Calculated properties

Task: estimate the r2SCAN+rVV10 result for the (110) surface plane of η-Ti₃Zn₃O.
Answer: surface formation energy 2.1 J/m2

Q: What does an optimally tuned hybrid (PBE-based) give for rhombohedral Al1 As1 Se1 Zn1 in R3m?
A: The tuned short-range exact-exchange admixture is 32.2 % and the ⟨r²⟩ − ⟨r⟩² of the Wannier function used for tuning is 3.33 Å².

Q: What does r2SCAN meta-GGA give for fcc Pd (spin-paired calculation)?
A: The volume per atom is 15 Å³ per atom.
In experiments on Pd (Fm-3m), the volume is 14.71 Å³/atom (diffraction).

Task: estimate the r2SCAN meta-GGA result for orthorhombic Cu4 Hf3 Si4 in Immm.
Answer: average energy of a set of vacancies 0.99 eV

Q: What does DFT (PBEsol) give for RuB in P-6m2?
A: The bulk modulus B is 333 GPa.
In experiments on it, the bulk modulus is 261 GPa (powder).

Q: What does r2SCAN meta-GGA give for MgCd2Te3 in Cc?
A: The density is 5.03 g cm⁻³, the energy above the lowest-energy combination of other phases is 2 meV/atom and the atomisation energy per atom is 2.51 eV/atom.

Q: What does r2SCAN meta-GGA give for the (211) surface plane of tetragonal Ba2 Cu1 Hg1 O4 in P4/mmm?
A: The surface formation energy is 0.7 J/m2.

Q: What does HSE06 hybrid DFT give for orthorhombic LaGaO3 in Pnma?
A: The theoretical Eg (direct) is 5.51 eV.
Measurements on it find a band gap of 4.4 eV.

Q: What does r2SCAN+rVV10 give for tetragonal Au1 In1 Te2 in I4̄2m?
A: The density is 7.03 g cm⁻³, the energy above the lowest-energy combination of other phases is 3 meV/atom and the atomisation energy per atom is 3.12 eV/atom.

Q: What does HSE06 hybrid DFT give for Mg4CdSe5 in P3m1?
A: The theoretical band-gap energy is 2.6 eV.

Q: What does the study of doping limits (r2SCAN+rVV10, against HSE06's band edges) give for tetragonal Be1 Hg1 Te2 in I4̄2d?
A: The E_CBM − E_pin for n-type doping is 0.79 eV and the p-type Fermi-level pinning energy above the valence-band maximum is -0.54 eV.

Task: estimate the r2SCAN meta-GGA result for tetragonal O4 Ti3 in I4/mmm.
Answer: theoretical band-gap energy 0.0 eV

Q: What does r2SCAN meta-GGA give for tetragonal Ag2 Be1 Se4 Sn1 in I4̄?
A: The theoretical band-gap energy is 0.9 eV.

Task: estimate the r2SCAN+rVV10 result for orthorhombic Li1 Pd1 Zn4 in Cmcm.
Answer: shear modulus 38 GPa and elastic modulus 100 GPa

Q: What does r2SCAN meta-GGA give for orthorhombic As3 Ni3 Zr2 in Pnma?
A: The volume per atom is 15 Å³ per atom.

Task: estimate the r2SCAN+rVV10 result for rhombohedral Cd1 Cs1 N3 O6 in R3.
Answer: density 4.04 g cm⁻³, energy above the lowest-energy combination of other phases 101 meV/atom and atomisation energy per atom 3.80 eV/atom

Task: estimate the band alignment (HSE06, as a correction to r2SCAN+U+rVV10) result for the (100) surface plane of double perovskite Sr₂NiMoO₆ in I4/m (remark: about 0.6 eV less on a face of like energy).
Answer: lower of the HSE06 electron and hole injection barriers from GaAs 0.33 eV

Task: estimate the HSE06 with spin-orbit coupling where it matters, over all directions result for InP3O9 in Cc.
Answer: me* 0.60 mₑ

Task: estimate the r2SCAN meta-GGA result for orthorhombic N6 Ti1 Zr5 in Cmcm.
Answer: shear modulus 170 GPa and elastic modulus 418 GPa

Q: What does r2SCAN+rVV10 give for the (11-20) surface of CaCoOSe in P63mc?
A: The surface formation energy is 1.0 J/m2.

Q: What does r2SCANh give for triclinic C15 Ge1 O48 Ti8 in P1?
A: The net magnetization is 0.0 Bohr magnetons per atom.

Q: What does r2SCAN+rVV10 give for monoclinic Fe2 S3 in Cc?
A: The density is 3.33 g cm⁻³ and the atomisation energy per atom is 4.26 eV/atom.
In experiments on Fe2 S3 (phase not stated), the density is 4.3 g/cm³ (given as specific gravity).

Q: What does r2SCAN+D4 give for monoclinic Po2 Se6 Te1 in C2/m?
A: The volume per atom is 30 Å³ per atom.

Q: What does r2SCAN+U give for rhombohedral B16 Ge1 Ni8 O48 Sn7 in R3̄?
A: The density is 5.13 g cm⁻³ and the energy above the lowest-energy combination of other phases is 4 meV/atom.